Computed values

formula & symmetry & system & theory & remark & result & measured \\
\hline
Zr2FeSi2 & C2/m & neutral Fe vacancy (V_Fe), calculated in a cell of 30 atoms & r2SCAN & - & mean outward shift of the defect site's first shell of neighbours -0.064 Å; largest shift of a host atom 0.112 Å & - \\
Sc2S3 & P-3m1 & isolated sheet, layer number N = 1 & HSE06+D3 & - & calculated band gap 3.03 eV & bulk Sc2S3 (Fddd): band gap 2.53 eV (powder, diffuse reflection spectroscopy) \\
TaW2Mo & Immm & (010) face, 6.7 Å thick film & EAM (force field) & - & surface energy 2.34 J/m2 & - \\
CaMg6Y & P4/mmm & neutral Y antisite on the Mg site (Y_Mg) (site 2 of 2), vs. pure elements, 32 atoms/cell & PET-OMAD-S (machine-learned potential) & - & formation energy 0.30 eV & - \\
Ti3CoS6 & R-3 & neutral Ti vacancy (site 1 of 2), 30-atom cell & r2SCAN+rVV10 & doubtful & spin polarisation near the Fermi level 2.40 %; net spin moment of the cell 2.069 μB & - \\
LuO2 & C2/m & substitutional Se on the O site (Se_O) (next to 1 O), 1-in-16 replacement & PBEsol+D3 & - & calculated widest gap near the Fermi level 2.944 eV; calculated gap between filled and empty levels 2.944 eV & - \\
SrZnGa2 & Cmcm & - & r2SCAN & - & calculated band gap 0.00 eV & - \\
In3Ga2P4Sb & Cm & - & HSE06 & - & formation energy -0.34 eV/atom & - \\
Hf4TaN4 & I4/m & (001) face, 9.1 Å thick film & MACE-MPA-0 (machine-learned potential) & - & surface energy 1.51 J/m2 & - \\
Rb2ZrCl4Br2 & C2/m & (010) face, 10.9 Å thick film & PBEsol & - & calculated band gap 3.19 eV & bulk Rb2ZrCl4Br2 (alloy, Fm-3m): optical gap 3.78 eV (optical band gap) \\
BaSrPdAg & F-43m & - & LDA & - & density of states within about 0.4 eV of the Fermi level 0.531 states/eV per atom & - \\
double perovskite NaBa2O6I & - & - & PBEsol & - & volume 14.5 Å³/atom & - \\
FeNbO4 & C2/m & substitutional F on the O site (F_O) (site 2 of 4), 1-in-24 replacement & r2SCAN+rVV10 & not the ground state; doubtful: it includes the strain energy of another functional's geometry & substitution energy -0.81 eV & - \\
Sr7Au3 & P6_3mc & - & r2SCAN+SOC & - & density of states within about 0.4 eV of the Fermi level 0.784 states/eV per atom & - \\
CrPdP & P-62m & (10-10) surface, 5.5 Å film & HISS & - & calculated band gap 0.00 eV & - \\
NbSe2IBr & P-1 & isolated sheet, 4-layer & HSE12s & - & calculated band gap 1.81 eV & - \\